{"compound": "antiperovskite La3InO", "space_group": "Pm-3m", "method": "r²SCAN+rVV10", "average volume per atom [Å³/atom]": 26.0}
{"compound": "hexagonal NRe3", "space_group": "P-6m2", "experiment": "bulk modulus = 395 GPa (hexagonal, powder, experimental bulk modulus from cited work)", "method": "r²SCAN+rVV10", "bulk modulus [GPa]": 425}